First-principles data

Task: estimate the SCAN result for dicalcium cuprate (Immm).
Answer: theoretical band gap 0.0 eV
Measurements on it find a band gap of 1.7 eV (electron spectroscopy).

Q: What does SCAN give for HfN3TiZr (P3m1) (-0.5% biaxial strain in the (0001) plane)?
A: The density of states within about 0.2 eV of the Fermi level is 0.328 states/eV per atom.

Q: What does PBE give for Cr3KO8 (C2/m) (-2% uniaxial strain along [001])?
A: The mean electron effective mass is 1.12 m_e.

Task: estimate the r2SCAN result for Ba2TiSnO6 (P4/mmm) (-1.6% biaxial strain in the (100) plane).
Answer: energy relative to the unstrained cell 7.596 meV/atom and mean in-plane stress, positive in tension -5.849 GPa

Q: What does PBEsol give for HgPb3S5Sn (I4mm)?
A: The density is 7.502 g/cm³, the mean distance to the nearest neighbour is 2.755 Å, the lattice constant a is 4.122 Å, the lattice constant c is 28.70 Å and the mean distance from the Hg site to its 6 nearest neighbours is 2.831 Å.

Task: estimate the PBE0 result for Bi2O6PbSn (Pmm2).
Answer: theoretical band gap 2.4 eV

Q: What does PBE give for beta-NaFeO2-type magnesium silicon nitride?
A: The mean electron effective mass is 0.36 m_e.

Task: estimate the PET-OMat-S+D3(BJ) (machine-learned potential) result for 1T-hafnium(IV) selenide (-1.5% biaxial strain in the (0001) plane) (remark: without LO-TO splitting).
Answer: highest zone-center phonon frequency 226 cm-1

Task: estimate the PBE result for Ge2TiZr (Cmmm).
Answer: formation energy -0.5 eV/atom

Task: estimate the HSE06 result for O9Pb3Ti2Zr (P4mm).
Answer: theoretical band gap 2.9 eV

Task: estimate the PBEsol result for matlockite-type BrFSr (P4/nmm) (remark: without LO-TO splitting).
Answer: highest zone-center phonon frequency 288 cm-1

Task: estimate the PBEsol result for O6PbSc2Sr (P4/mmm) (at 9 GPa).
Answer: volume 13 Å³/atom

Task: estimate the PBE+D3(BJ) result for S6Se4W5 (Cm) (remark: doubtful).
Answer: mean electron effective mass 0.52 m_e

Q: What does PBEsol give for Ga4PBi2Sb (I-42m) (at 2 GPa)?
A: The volume is 27 Å³/atom.

Task: estimate the GW (G0W0@PBE) result for ZrPtS4 (P2/m).
Answer: theoretical band gap 1.2 eV

Q: What does PBE give for beta-Sn3N4 (P63/m) (-1% biaxial strain in the (11-20) plane)?
A: The volume is 17 Å³/atom.

Q: What does PBEsol give for I6Rb2W (Fm-3m)?
A: The bulk modulus is 14 GPa.

Q: What does PBE+D3(BJ) give for MoS4Se4W3 (P3m1) (+2.4% uniaxial strain along [1-100], other dimensions held)?
A: The mean distance to the nearest neighbour is 2.463 Å, the shortest distance from W to its first shell of neighbours is 2.416 Å and the longest distance from W to its first shell of neighbours is 2.549 Å.

Q: What does PBE give for Al5CoCu (Cm)?
A: The density of states within about 0.2 eV of the Fermi level is 0.445 states/eV per atom.

Q: What does PBE give for t-zirconium oxide?
A: The theoretical smallest direct gap is 4.134 eV.
As measured, ZrO2 (tetragonal, P42/nmc) has a smallest direct gap of 5.87 eV (film, nanostructure, 5 nm layers in Al2O3 nanolaminate, Al2O3 absorption subtracted, optical transmission and reflection).

Task: estimate the PBE0@PBE result for Ba2PbSb2 (Cmc21).
Answer: theoretical band gap 1.0 eV

Task: estimate the PET-MAD-S 1.6 (machine-learned potential) result for AlIn5P6 (P-4m2).
Answer: shear modulus (Hill average) 32.48 GPa, Young's modulus (Hill average) 83.84 GPa, elastic constant C11 117.1 GPa, elastic constant C12 29.78 GPa, elastic constant C13 52.97 GPa and elastic constant C33 94.54 GPa

Task: estimate the PBE result for CdSSeZn (P3m1).
Answer: volume 25 Å³/atom

Q: What does PBE+U give for FeMgNi4O8 (F-43m)?
A: The lattice constant a is 8.359 Å.